Simulation summary

PBE+D3(BJ) predicts that Al<sub>4</sub>PAs<sub>3</sub> (space group No. 25) has a formation energy from the elements of -0.48 eV per atom.
DFT (LDA) gives Ga<sub>6</sub>TeSe<sub>3</sub>S<sub>2</sub> (space group No. 8) (remark: doubtful: it includes the strain energy of another functional's geometry) a formation energy from the elements of -0.57 eV per atom.
MACE-MPA-0 (machine-learned potential) predicts that Sr<sub>2</sub>MgIn<sub>3</sub>Ag<sub>2</sub> (space group No. 107) has a formation energy from the elements of -0.22 eV per atom.
DFT-PBE predicts that KNaLa<sub>2</sub>Ti<sub>4</sub>O<sub>12</sub> (space group No. 44) has a formation energy from the elements of -3.06 eV per atom.
revTPSS gives M-YTaO<sub>4</sub> (remark: doubtful: it includes the strain energy of another functional's geometry) a formation energy from the elements of -3.26 eV per atom. Experiment gives it a formation enthalpy of -2067 kJ/mol (powder, 298 K, oxide melt solution calorimetry).
DFT-PBEsol gives AlB2-type YB2 (space group P6/mmm) a formation energy from the elements of -0.63 eV per atom.
r2SCAN+SOC gives LaAgAl<sub>3</sub> (space group No. 107) (remark: doubtful: it includes the strain energy of another functional's geometry) a formation energy from the elements of -0.48 eV per atom.
PET-MAD-S 1.6 (machine-learned potential) predicts that Sb<sub>4</sub>Se<sub>3</sub>Te<sub>3</sub> (space group No. 6) (remark: doubtful: it includes the strain energy of another functional's geometry) has a formation energy from the elements of -0.17 eV per atom.
DFT-PBEsol predicts that Cs2PtClF5 (space group I4mm) has a formation energy from the elements of -2.04 eV per atom.
DFT-r2SCAN gives Ba<sub>3</sub>Al<sub>2</sub>Si<sub>2</sub> (space group No. 71) (remark: doubtful: it includes the strain energy of another functional's geometry) a formation energy from the elements of -0.46 eV per atom.
PBE+D3(BJ) gives HfTaSe<sub>4</sub> (space group No. 12) a formation energy from the elements of -1.04 eV per atom.
DFT-PBEsol predicts that SnGe<sub>2</sub>SeTe<sub>2</sub> (space group No. 156) has a formation energy from the elements of -0.19 eV per atom.
PBE+D3(BJ) predicts that AgCuO<sub>4</sub> (space group No. 74) (remark: doubtful: it includes the strain energy of another functional's geometry) has a formation energy from the elements of 0.33 eV per atom.
SevenNet-l3i5 (machine-learned potential) gives Be<sub>2</sub>Zn<sub>6</sub>S<sub>6</sub>TeSe (space group No. 6) a formation energy from the elements of -0.72 eV per atom.
DFT-r2SCAN gives CsRbCl<sub>2</sub> (space group No. 164) (remark: doubtful: it includes the strain energy of another functional's geometry) a formation energy from the elements of -2.19 eV per atom.
PET-OMat-S (machine-learned potential) predicts that Zr<sub>3</sub>TiN<sub>2</sub> (space group No. 38) has a formation energy from the elements of -1.29 eV per atom.
SevenNet-0 (machine-learned potential) gives TiSiO<sub>4</sub> (space group No. 31) a formation energy from the elements of -2.81 eV per atom.
DFT-PBEsol predicts that AgCuS (space group No. 63) has a formation energy from the elements of -0.10 eV per atom.
DFT-r2SCAN gives TaTe4 (space group P4/mcc) a formation energy from the elements of -0.28 eV per atom.
DFT-PBEsol predicts that MgZn4S5 (space group I-4) has a formation energy from the elements of -0.94 eV per atom.
DFT-PBE predicts that AlTaO<sub>4</sub> (space group No. 109) has a formation energy from the elements of -2.87 eV per atom.
DFT-PBEsol predicts that Li<sub>2</sub>AgF<sub>6</sub> (space group No. 136) has a formation energy from the elements of -1.82 eV per atom.
DFT-PBEsol gives rock-salt CaSe a formation energy from the elements of -2.05 eV per atom. In the lab, it shows a formation enthalpy of -368.4 kJ/mol.
rVV10 predicts that an isolated sheet of Bi<sub>3</sub>SbSeTe<sub>5</sub> (space group No. 8) (1L nanosheet) has a formation energy from the elements of -0.13 eV per atom.